Within GGA-PBEsol, germanium antimonide (GeSb) [Fm-3m, no. 225] (fixed AuSb cell) is found to have a calculated band gap of 0.0 eV.
CH2ClF [P21] was studied in LDA, where its calculated smallest direct gap equals 5.991 eV.
Ag2 Cd1 S2 Se2 Sn1 [Fmm2, no. 42] was studied in GGA-PBEsol, where its shear modulus (Hill average) equals 14.43 GPa, its Young's modulus (Hill average) equals 39.95 GPa, its Poisson's ratio (Hill average) equals 0.384, its longitudinal speed of sound in a polycrystal equals 3.745 km/s, its transverse speed of sound in a polycrystal equals 1.626 km/s and its elastic Debye temperature equals 185.9 K.
Within TM, As2 Ba3 H3 Sb1 Zn3 [R3, no. 146] (remark: doubtful: the cell isn't fully relaxed) is found to have a calculated smallest direct gap of 1.425 eV.
Ca1 Pd2 Zr1 [P4/mmm, no. 123] was studied in MS0, where its volume equals 21 Å³/atom.
Ag1 Ga1 Te3 Zn1 [Cm, no. 8] was studied in DD-RSH-CAM, where its calculated smallest direct gap equals 1.084 eV.
In experiments on InBr3 (C2/m), the volume is 30.33 Å³/atom (diffraction). indium tribromide (InBr3) [C2/m, no. 12] was studied in LDA, where its volume equals 29 Å³/atom.
ordered Ge0.8Sn0.1Si0.1 [Cm, no. 8] was studied in GGA-PBEsol, where its energy of formation equals 0.0 eV/atom.
In experiments on unstrained CdSe (P63mc), the volume is 28.05 Å³/atom (diffraction). zincblende cadmium(II) selenide [F-43m, no. 216] (ε_[110] = +2%, uniaxial) was studied in mBEEF, where its volume equals 29 Å³/atom.
Cu1 In3 Sb2 Te2 [P-4m2, no. 115] (ε_[100] = -3%, uniaxial) was studied in GGA-PBEsol (remark: without LO-TO splitting), where its top optical phonon equals 185 cm-1.
Within r²SCAN, Ru3 Ta1 Ti2 [P4/mmm, no. 123] is found to have a lowest optical phonon at the zone centre (negative if imaginary) of 96.49 cm⁻¹.
Within GGA-PBEsol, Nb1 Ru2 Ta2 W1 [Cmmm, no. 65] (ε_[001] = +3%, uniaxial) is found to have a density of states within about 0.2 eV of the Fermi level of 0.657 states/eV per atom, an energy relative to the unstrained cell of 9.591 meV/atom and a uniaxial stress, positive in tension of 6.703 GPa.